Calculated properties

Hf4CN2 (F222) / GGA-PBEsol / mean atomic volume 13 Å3/atom
beta-PbO2 (P42/mnm), uniaxial strain ε = -0.8% along [110] / PET-OMat-S (machine-learned potential) / mean atomic volume 15 Å3/atom [measured: unstrained PbO2 (P42/mnm): volume = 13.88 Å³/atom (diffraction)]
orthorhombic MgSiN2 (Pna21), +3% uniaxial strain along [100] / GGA-PBEsol / mean atomic volume 11 Å3/atom
InGa3As3Sb (Amm2) / GGA-PBEsol / mean atomic volume 25 Å3/atom